Calculated properties

At the HSE06@PBE level, CsRbZrBr<sub>3</sub>I<sub>3</sub> (C2, No. 5) shows a computed E<sub>g</sub> (direct) of 3.114 eV.
At the SevenNet-0 (machine-learned potential) level, Mn<sub>3</sub>Ni<sub>3</sub>AsP<sub>2</sub> (P-6, No. 174) ((0001)-plane biaxial strain: -1.2%) shows an elastic strain energy of 2.693 meV/atom and an average in-plane stress (tensile positive) of -3.167 GPa.
At the GFN1-xTB (tight binding) level, ordered Ge<sub>0.125</sub>Si<sub>0.875</sub> (R3, No. 146) ((0001)-plane biaxial strain: -1%) shows an average volume per atom of 20 Å³ per atom.
According to GGA-PBE, LiCuSi (P-62m, No. 189) has a heat of formation of -0.1 eV/atom.
At the LDA level, InS (P6<sub>3</sub>/mmc, No. 194) shows an arithmetic mean of the Voigt and Reuss shear moduli of 18.12 GPa, a Young's modulus E in the Hill approximation of 46.36 GPa, an elastic stiffness c11 of 83.33 GPa, an elastic stiffness c12 of 28.69 GPa and an elastic stiffness c13 of 16.60 GPa.
According to PW91, AgInPt<sub>3</sub>O<sub>8</sub> (R3m, No. 160) has an average volume per atom of 13 Å³ per atom.
According to LAK, Pb<sub>2</sub>ZrSnO<sub>6</sub> (Amm2, No. 38) (remark: doubtful) has a hole conductivity effective mass (directional harmonic mean) of 0.693 m_e.
At the PET-MAD-S 1.6 (machine-learned potential) level, NaAlSi (P4/nmm) (-0.75% uniaxial strain along [001]) shows an average volume per atom of 21 Å³ per atom. As measured, unstrained NaAlSi (P4/nmm) has a volume of 21.03 Å³/atom (diffraction).